Task: estimate the DFT-PBEsol result for the (100) facet of Ni2GaAs (space group Pmn21) (5.1 Å slab).
Answer: work function 4.77 eV

Task: estimate the WC result for the (010) facet of AgAu2 (space group Immm) (6.1 Å slab).
Answer: work function 4.91 eV

Q: What does DFT-PBE give for the (11-20) facet of NiAs-type PtPb (8.6 Å slab)?
A: The work function is 4.12 eV.

Task: estimate the revPBE result for the (10-10) facet of PdAu (space group R-3m) (6.5 Å slab).
Answer: work function 5.01 eV

Task: estimate the PBE+D3(BJ) result for a two-dimensional (2D) nanosheet of CuSe (space group P4/nmm) (4-layer-thick film).
Answer: work function 5.50 eV

Task: estimate the DFT-PBE result for the (11-20) facet of InCu2Sb (space group P-6m2) (8.4 Å slab).
Answer: work function 4.41 eV

Task: estimate the DFT-PBE result for the (0001) surface of hcp Ru (space group P63/mmc) (6.4 Å film).
Answer: work function 4.95 eV
Measurements on it find a work function of 5.52 eV (single crystal, (0001) face, photoemission).

Task: estimate the DFT-PBE result for the (001) facet of alpha-WSi2 (7.9 Å slab).
Answer: work function 4.53 eV
In the lab, WSi2 (I4/mmm) shows a work function of 4.7 eV (approximate mid-value of reported values).

Q: What does DFT-PBEsol give for the (11-20) facet of Ti2C (space group R-3m) (4.6 Å slab)?
A: The work function is 2.74 eV.

Task: estimate the DFT (r2SCAN) result for the (100) surface of FeB-type TiSi (space group Pnma) (13.1 Å film).
Answer: work function 2.92 eV

Task: estimate the DFT (r2SCAN) result for the (001) facet of simple cubic Ge (13.5 Å slab).
Answer: work function 4.49 eV
Experimentally, Ge (Fd-3m) has a work function of 4.77 eV ((001) face).

Task: estimate the DFT (LDA) result for the (110) facet of ScPdZnAl (space group F-43m) (11.3 Å slab).
Answer: work function 3.88 eV

Task: estimate the DFT (r2SCAN) result for a neutral Nb antisite on the S site in a sheet of NbS2 (supercell size: 36 atoms) (remark: doubtful).
Answer: work function 5.28 eV

Q: What does DFT-PBE give for the (110) surface of fcc Ca (space group Fm-3m) (17.4 Å film)?
A: The work function is 2.81 eV.
Measurements on Ca (Fm-3m) find a work function of 2.9 eV (photoelectric, photocathode table).

Task: estimate the DFT-PBE result for a neutral In vacancy defect in a sheet of InS (supercell size: 36 atoms).
Answer: work function 6.01 eV

Task: estimate the DFT-PBEsol result for a (10-10)-oriented film of Ta2NbN3 (thickness: approx. 14 Å, indexing: ordered cell).
Answer: work function 4.69 eV